Computed values

At the DFT-PBEsol level, Na2LiAlH6 (space group Fm-3m) shows a volume of 9.6 Å³/atom.
According to DFT-PBEsol, Ge5O6 (space group P2_1/c, monoclinic) (remark: doubtful: it includes the strain energy of another functional's geometry) has a formation energy of -1.38 eV/atom.
According to DFT-PBE, the hafnium tungsten oxide HfWO5 (space group Pmn2_1, orthorhombic) (-0.5% uniaxial deformation along [001]) has a volume of 14.5 Å³/atom.
When Nd2O3 (P-3m1) is measured, the ordered moment is 1.87 μB (trigonal A-type, ceramic, for Nd, 0.28 K, neutron powder diffraction). According to DFT-PBEsol, A-type Nd2O3 has a largest spin moment on one atom of 2.825 μB.
In the lab, CsGeI3 (R3m) shows a volume of 42.79 Å³/atom (293 K, diffraction). According to DFT-PBEsol, CsGeI3 (space group P4/mbm, tetragonal) has a volume of 40.2 Å³/atom.
At the PET-OMat-S (machine-learned potential) level, layered perovskite O4Sr2Ti (uniaxial ε_[100] = +2%, ε⊥ = 0) shows an energy relative to the unstrained cell of 3.764 meV/atom and a uniaxial stress, positive in tension of 4.199 GPa.
At the PW91 level, RuNiAl2 intermetallic (space group Pmmm, orthorhombic) (P4/mmm site ordering, fraction of unlike pairs = 33%) shows a volume of 13.0 Å³/atom.
According to RPBE+D3, CO4Si (space group P2_1, monoclinic) has a computed band gap of 6.54 eV.